Calculated properties

HSE06@PBE predicts that RbAu3Se2 (#164) has a calculated bandgap energy of 1.67 eV.
PET-OMat-S (machine-learned potential) predicts that Li4CuAsF3 (P6/mmm) has a volume of 13.2 Å3/atom.
PBE predicts that SnHf5N8 (#166) (under biaxial strain of -3% in the (0001) plane) has a unit cell dimension a of 6.261 Å, a unit cell dimension c of 15.98 Å, a theoretical density of 10.31 g cm⁻³, a mean distance to the closest neighbouring atom of 2.090 Å, a shortest Hf–X distance (X in the first shell) of 2.051 Å and a longest center-to-vertex distance in the Hf coordination polyhedron of 2.180 Å.
rSCAN predicts that PtAl4 (C2/m) (at 10 GPa) has a calculated bandgap energy of 0.00 eV.
PBE gives NiAs-type CrSe (P63/mmc) (remark: not the ground state) a near-Fermi-level density of states (DOS, window half-width ≈ 0.2 eV) of 0.576 states/eV per atom, a DOS spin polarization near EF of 36.17 % and a largest local spin magnetic moment μ_spin of 3.557 μ_B. As measured, it has an ordered moment of 2.9 μB (powder, for Cr, in the basal plane, neutron diffraction).
PBE gives a freestanding sheet of SnSe2 (in-plane uniaxial ε = +2.4%, ⊥ shortest lattice translation) an elastic strain energy of 4.109 meV per atom and a 2D uniaxial stress σ (positive in tension) of 1.255 N/m.
PBEsol gives ScInGa2O6 (#146) (under biaxial strain of +2.25% in the (0001) plane) a strain along the (0001) plane normal of -1.952 %.
optB86b-vdW predicts that Cr3B4 (#71) (under biaxial strain of +4.5% in the (100) plane) has a near-Fermi-level density of states (DOS, window half-width ≈ 0.2 eV) of 0.722 states/eV per atom, an elastic strain energy of 61.03 meV per atom and an average of the two in-plane principal stresses (tension taken as positive) of 25.86 GPa.
HSE06@PBE gives Cd5MgS5Se (#156) (0.5 GPa) a calculated bandgap energy of 1.79 eV.
PET-MAD-S 1.6 (machine-learned potential) predicts that Ni2GaSb (Pmn21) (+3.6% biaxial strain in the (001) plane, other dimensions held) has an elastic strain energy of 30.66 meV per atom and an average of the two in-plane principal stresses (tension taken as positive) of 8.324 GPa.
PBE gives SnSi2C3 (P3m1) a calculated direct band gap of 2.422 eV.
PBEsol predicts that HfC (P63/mmc) (started as NiAs type) has a ΔHf of -0.47 eV/atom. In the lab, HfC (B1, Fm-3m) shows a formation enthalpy of -230.3 kJ/mol, or -1.193 eV/atom (298 K).
PBEsol predicts that half-Heusler IrMnSb (under biaxial strain of +1.5% in the (111) plane) has a volume of 18.5 Å3/atom.
PBE gives MnP-type NiGe (under biaxial strain of -1% in the (001) plane) a unit cell dimension a of 5.347 Å, a cell length b of 3.444 Å, a unit cell dimension c of 5.908 Å, a theoretical density of 8.018 g cm⁻³, a mean distance to the closest neighbouring atom of 2.349 Å and a shortest Ni–X distance (X in the first shell) of 2.349 Å. Experiment gives NiGe (Pnma) a = 5.4, b = 3.45, c = 5.85 Å (powder, X-ray diffraction, on the paper's own axes).
LDA predicts that Sn2W2Se5Te3 (P3m1) has a near-Fermi-level density of states (DOS, window half-width ≈ 0.4 eV) of 0.320 states/eV per atom.
PBEsol gives Hf3Si3N8 (#146) a ΔHf of -1.29 eV/atom.
PET-OMat-S (machine-learned potential) gives SrMgSeTe (#160) (remark: without LO-TO splitting) a highest phonon wavenumber at q = 0 (without LO–TO splitting) of 228 cm-1.
PBE predicts that ScInN2 (P4/nmm) has a unit cell dimension a of 3.264 Å, a unit cell dimension c of 9.244 Å, a theoretical density of 6.333 g cm⁻³ and a mean distance to the closest neighbouring atom of 2.252 Å.
PET-OMAD-S (machine-learned potential) gives Si2GeSn (#156) ([1-100] axis strained uniaxially by -1.5%) (remark: without LO-TO splitting) a highest phonon wavenumber at q = 0 (without LO–TO splitting) of 443 cm-1.
GLLB-SC predicts that Li2GeTeO6 (#146) (under biaxial strain of -1.5% in the (11-20) plane) has a calculated bandgap energy of 3.67 eV. Measurements on unstrained Li2GeTeO6 (R3) find a band gap of 4.65 eV (powder, diffuse reflectance).
PBE predicts that NiSnSe (#198) (under biaxial strain of -1% in the (111) plane) has a near-Fermi-level density of states (DOS, window half-width ≈ 0.4 eV) of 0.360 states/eV per atom, an elastic strain energy of 1.900 meV per atom and an average of the two in-plane principal stresses (tension taken as positive) of -1.559 GPa.
PET-MAD-S 1.6 (machine-learned potential) predicts that CsNaF2 (#123) has a ΔHf of -2.64 eV/atom.
PBE gives TaAl3 (#123) a near-Fermi-level density of states (DOS, window half-width ≈ 0.2 eV) of 0.420 states/eV per atom and an average Fermi velocity of 5.889 10⁵ m/s.
LDA gives Ba2BiTaO6 (#148) a calculated bandgap energy of 2.49 eV. Measurements on Ba2BiTaO6 (R-3) find a band gap of 3.2 eV (film, 40 nm, optical absorption).